Mg₄Pd₃Au intermetallic (space group R-3m), (11-20) surface, 11.2 Å film
functional: GAM
remark: doubtful: it includes the strain energy of another functional's geometry
surface energy: 1.11 J/m2

radium iridium nickel oxide (Ra₂IrNiO₆) (space group Fm-3m), Au replacing Ni, 1 in 4
functional: mBEEF
remark: doubtful: the moment doesn't fit the electron count, so bands are partly filled on this k-mesh
calculated gap between filled and empty levels: 0.000 eV

Ta₂Co₃Cu₃ intermetallic (space group Cm), (010) surface, 9.0 Å film
functional: HSE06
density of states within about 0.2 eV of the Fermi level: 0.459 states/eV per atom

BaCaAu2As2 (space group P-3m1), (11-20) surface, 4.5 Å film
functional: r2SCAN
ionization energy: 3.65 eV

Ge₂OF₄ (space group Cc), neutral F vacancy (site 1 of 4), 28-atom cell
functional: TASK
remark: doubtful: differences from other cells or methods may come from unequal k-meshes, smearings or other settings
largest spin moment on one atom: 0.433 μB

scandium zinc oxide (Sc₂ZnO₄) (space group R3m), neutral Zn on the Sc site (4-fold site), 28-atom cell
functional: r2SCAN+D3(BJ)
calculated widest gap near the Fermi level: 3.684 eV
calculated gap between filled and empty levels: 0.000 eV

Tl₂SiSe₃ (space group P-1), neutral Se vacancy (site 2 of 3), 36-atom cell, from the pure elements
functional: HSE06
remark: doubtful: it includes the strain energy of another functional's geometry
defect formation energy: 2.07 eV

Sr₂Pt₄Zn₃Ga intermetallic (space group P-4m2)
functional: r2SCAN
lattice constant a: 4.294 Å
lattice constant c: 10.54 Å

MnWIr6 (space group P-6m2)
functional: r2SCAN
remark: not the ground state
bulk modulus: 333 GPa

Hf₂Au₃ intermetallic (space group P4/nmm)
functional: PBEsol
density of states within about 0.2 eV of the Fermi level: 0.356 states/eV per atom
shear modulus (Hill average): 63.80 GPa
Young's modulus (Hill average): 170.0 GPa
elastic constant C11: 206.5 GPa
elastic constant C12: 162.4 GPa
elastic constant C13: 127.8 GPa

Ge₅Si₇ (space group P-4m2)
functional: HSE06
calculated widest gap near the Fermi level: 0.987 eV
calculated gap between filled and empty levels: 0.987 eV

HfMn2P2, (100) film, about 8 Å thick (on the ordered crystal's own axes)
functional: r2SCAN
density of states within about 0.2 eV of the Fermi level: 0.668 states/eV per atom
spin polarisation near the Fermi level: -43.70 %
largest spin moment on one atom: 3.381 μB

WMoS₂Te₂ (space group Pm), nanosheet, 1 layer
functional: r2SCAN+rVV10
electron affinity: 3.78 eV

tetragonal Pt₃Al (space group P4/mbm), Zr replacing Al, 1 in 8
functional: PBEsol
density of states within about 0.4 eV of the Fermi level: 0.546 states/eV per atom

arsenopyrite-type RhP₂ (space group P2₁/c)
functional: rSCAN
volume: 15.2 Å³/atom

strontium calcium oxide (Sr₅CaO₆) (space group C2/m), S replacing O (site 2 of 2), 1 in 24
functional: r2SCAN
substitution energy: 2.42 eV

palladium boride (Pd₃B) (space group Pnma)
functional: MS1
density of states within about 0.4 eV of the Fermi level: 0.389 states/eV per atom

Ti3WSi8 (space group C222), Al substituting for Si (next to 9 Si, 4 Ti and 1 W), 1 in 16
functional: SOGGA
density of states within about 0.4 eV of the Fermi level: 0.318 states/eV per atom

HfAgCuIn intermetallic (space group F-43m), (110) surface, 11.5 Å film
functional: r2SCAN
remark: doubtful
density of states within about 0.2 eV of the Fermi level: 0.475 states/eV per atom

thallium indium fluoride (TlInF₃) (space group I4/mmm), (100) surface, 4.3 Å film
functional: HSE06
surface energy: 0.17 J/m2

2H-NbSe2 (space group P63/mmc), neutral Se vacancy, 24-atom cell, Se-rich
functional: PET-OMAD-S (machine-learned potential)
remark: doubtful: it includes the strain energy of another functional's geometry
defect formation energy: 2.78 eV

scandium palladium oxide (Sc₃PdO) (space group Cmcm), N replacing O, 1 in 6
functional: r2SCAN
substitution energy: 2.30 eV

Nb₂Mo₂S₃Se₅ (space group Cm)
functional: r2SCAN+D3(BJ)
volume: 20.1 Å³/atom

barium strontium platinum telluride (Ba₃SrPt₄Te₄) (space group C2/m)
functional: PBEsol
calculated band gap: 0.00 eV

magnesium cadmium zinc selenide (MgCdZnSe₃) (space group P3m1), (11-20) surface, 8.3 Å film
functional: HSE06
mean distance to the nearest neighbour: 2.486 Å
distance between the film's outermost nuclei: 6.917 Å
shortest distance between two atoms: 2.401 Å

MgH₄O₂At₂ (space group C2/m), neutral At vacancy, 36-atom cell
functional: HSE06
calculated widest gap near the Fermi level: 2.236 eV
calculated gap between filled and empty levels: 0.480 eV
net spin moment of the cell: 1 μB
largest spin moment on one atom: 0.097 μB

Ta₂Ni₃ intermetallic (space group P4/nmm), (100) surface, 4.7 Å film
functional: BLYP
density of states within about 0.2 eV of the Fermi level: 1.264 states/eV per atom

PbO2 (space group Pnma)
functional: SevenNet-0 (machine-learned potential)
volume: 14.1 Å³/atom
experimental value: PbO2 (P42/mnm): volume 13.88 Å³/atom (diffraction)

TaCo₂Al₅ intermetallic (space group I4/mmm), (100) surface, 3.9 Å film
functional: HSE03
calculated band gap: 0.00 eV

Ta₂W₃ intermetallic (space group R-3m), neutral W vacancy (next to 6 Ta and 2 W), 35-atom cell, Ta-rich
functional: PET-OMat-S (machine-learned potential)
defect formation energy: 3.28 eV

Bi3SbV4O16 (space group P2)
functional: PBEsol
remark: doubtful: two programs disagree under PBEsol
mean electron mass: 1.43 m_e

lanthanum palladium copper oxide (La₂PdCuO₆), (11-20) thin film, about 8 Å thick
functional: HSE06
largest spin moment on one atom: 0.692 μB